Simulation summary

According to DFT (PBEsol), HfTi$_2$SiC$_4$ [P3m1] has a directionally averaged hole effective mass (harmonic mean) of 1.141 mₑ.
According to hybrid DFT (HSE06), Li2BeSnSe4 [I-4] has a length of lattice vector a of 5.843 Å, a lattice constant c of 10.74 Å, a crystallographic density D$_x$ of 4.144 g/cc, a mean nearest-neighbor separation of 2.356 Å, a shortest Sn nearest-neighbour distance of 2.539 Å and a maximum first-shell Sn–neighbour separation r$_{max}$ of 2.539 Å.
At the SevenNet-l3i5 (machine-learned potential) level, Al4CO4 [Cmc21] shows a ΔE$_f$ of -2.32 eV atom⁻¹. In the lab, it shows a formation enthalpy of -2303 kJ/mol, or -2.652 eV/atom (powder, 298.15 K, vapour pressure measurements).
According to DFT (PBEsol), CrOF$_2$ [P4/mmm] (remark: not the ground state) has a near-Fermi-level density of states (DOS, window half-width ≈ 0.2 eV) of 0.227 states/eV per atom, an avg. Fermi velocity v$_F$ of 4.721 10⁵ m/s, a near-E$_F$ spin polarization of 85.23 %, a modulus of rigidity (Hill average) of 79.00 GPa, a VRH Young's modulus of 201.1 GPa and an elastic tensor component C$_{11}$ of 325.0 GPa.
At the rMS-RPBEl level, Sn$_3$ZrO [Pm$\bar{3}$m] shows a volume per atom of 20.4 Å3/atom.
According to DFT (r2SCAN), Eu6FeCoC8 [P-1] has a near-Fermi-level density of states (DOS, window half-width ≈ 0.4 eV) of 1.766 states/eV per atom, a near-E$_F$ spin polarization of 83.72 % and a largest local spin magnetic moment μ$_{spin}$ of 6.770 μB.
According to DFT (r2SCAN), MgHg$_3$S$_4$ [R3m] (+2.4% biaxial strain in the (0001) plane) has a calculated energy band gap of 0.29 eV.
At the DFT (PBEsol) level, Mg$_4$HfZrFe$_2$Rh$_8$ [I4/mmm] shows a calculated energy band gap of 0.00 eV.
According to DFT (PBEsol), CoPd$_3$ [Pmmn] (on the lattice of CoNi3) has a mean nearest-neighbor separation of 2.422 Å and a mean Pd-site bond distance (CN = 12) of 2.452 Å.
At the rVV10 level, C$_7$H$_7$BrN$_2$O [P$\bar{1}$] shows a ΔE$_f$ of -0.27 eV atom⁻¹.
At the HISS level, Nb$_3$Pd [Pm$\bar{3}$n] (remark: without LO-TO splitting) shows an ω$_{max}$(Γ) of 314 cm^-1.
According to DFT (PBEsol), Mg2ZrNi4Ge [P4/mmm] (remark: without LO-TO splitting) has an ω$_{max}$(Γ) of 343 cm^-1.
At the DFT (PBEsol) level, ScAgCu$_4$ [F$\bar{4}$3m] shows a ΔE$_f$ of -0.22 eV atom⁻¹.
At the PBE0 level, Cd$_5$OTe$_4$ [I$\bar{4}$m2] shows a calculated min. direct gap of 1.829 eV.
According to mTASK, Ca$_3$NiVO$_6$ [R$\bar{3}$c] has a near-Fermi-level density of states (DOS, window half-width ≈ 0.4 eV) of 0.235 states/eV per atom, a near-E$_F$ spin polarization of 99.41 % and a largest local spin magnetic moment μ$_{spin}$ of 1.677 μB.
According to B3LYP, Ga2Al2PSb3 [P1] (P1 order with 42% unlike pairs) has a calculated energy band gap of 1.44 eV.
According to DFT (PBEsol), Cd$_3$AsCl$_3$ [Pm] has a ΔE$_f$ of -0.71 eV atom⁻¹.
At the hybrid DFT (HSE06) level, cubic CaSnO$_3$ shows a calculated min. direct gap of 4.604 eV.
At the DFT (r2SCAN) level, InB$_3$P$_3$As [Cm] shows a volume per atom of 15.4 Å3/atom.
At the hybrid DFT (HSE06) level, trigonal Te [P3$_2$21] (remark: doubtful: it relaxed to a cell whose proportions differ from the given one's by over 8%; without LO-TO splitting) shows an ω$_{max}$(Γ) of 158 cm^-1. In the lab, it shows a highest zone-centre phonon of 141.1 cm⁻¹ (hexagonal (trigonal) tellurium, Raman).
According to DFT (PBEsol), K$_2$PdF$_3$I [Amm2] (remark: doubtful) has a directionally averaged hole effective mass (harmonic mean) of 0.825 mₑ.
According to PBEsol0, AgIn$_4$I$_5$ [R$\bar{3}$m] has a volume per atom of 37.1 Å3/atom.
At the DFT (r2SCAN) level, MnRh [Pm-3m] shows a near-Fermi-level density of states (DOS, window half-width ≈ 0.4 eV) of 0.805 states/eV per atom, a near-E$_F$ spin polarization of 63.88 % and a largest local spin magnetic moment μ$_{spin}$ of 3.773 μB. Experiment gives MnRh (tetragonal CuAu (L1_0) type, P4/mmm) an ordered moment of 2.3 μB (for Mn, 77 K, neutron diffraction).
At the hybrid DFT (HSE06) level, rocksalt TlCl (+2% biaxial strain in the (110) plane) (remark: without LO-TO splitting) shows an ω$_{max}$(Γ) of 61 cm^-1. In experiments on unstrained TlCl (Pm-3m), the zone-centre TO phonon is 64 cm⁻¹ (far-infrared spectroscopy).
At the hybrid DFT (HSE06) level, Ti$_4$VN$_4$ [I4/m] shows a ΔE$_f$ of -1.65 eV atom⁻¹.
At the WC level, CuAl2PSe2 [I-4m2] shows a calculated min. direct gap of 0.879 eV.
At the r2SCAN+rVV10 level, Ca$_3$Sn$_2$O$_7$ [I4/mmm] shows an average electron effective mass of 0.35 mₑ.
According to DFT-LDA, Si$_4$H$_8$N$_2$S$_2$ [C2/c] (-1% biaxial strain in the (100) plane) has a directionally averaged hole effective mass (harmonic mean) of 4.024 mₑ.
According to hybrid DFT (HSE06), Fe$_6$NO [R$\bar{3}$] has a calculated energy band gap of 0.00 eV.
According to DFT (PBEsol), FeCo$_5$Ga$_2$ [I4/mmm] (+1% uniaxial strain along [100]) has a lattice constant c of 11.27 Å, a crystallographic density D$_x$ of 8.976 g/cc, a mean nearest-neighbor separation of 2.431 Å, a shortest Co nearest-neighbour distance of 2.417 Å, a maximum first-shell Co–neighbour separation r$_{max}$ of 2.912 Å and a mean strain normal to the load axis of -0.316 %.
At the GFN1-xTB (tight binding) level, 2H-NbS$_2$ [P6$_3$/mmc] (+0.75% uniaxial strain along [1-100]) (remark: doubtful: it relaxed to a cell whose proportions differ from the given one's by over 8%) shows a near-Fermi-level density of states (DOS, window half-width ≈ 0.2 eV) of 1.382 states/eV per atom, a ΔE vs. the undeformed cell of -0.590 meV atom⁻¹ and a uniaxial normal stress (compression negative) of -0.085 GPa.
According to PET-MAD-S 1.6 (machine-learned potential), Be$_2$Cd$_3$SSe$_4$ [I$\bar{4}$m2] has an elastic tensor component C$_{44}$ of 26.49 GPa, a ν (Hill average) of 0.324, a polycrystalline longitudinal sound velocity of 4.242 km s⁻¹, an aggregate shear-wave velocity V$_S$ of 2.166 km s⁻¹ and a Debye temperature from elastic constants of 254.3 K.